Benchmark for C6H8N6 (C2/c)

Volume
- calculated, r2SCAN+rVV10: 8.61 Å³/atom
- experiment: 9.08 Å³/atom (173 K, diffraction)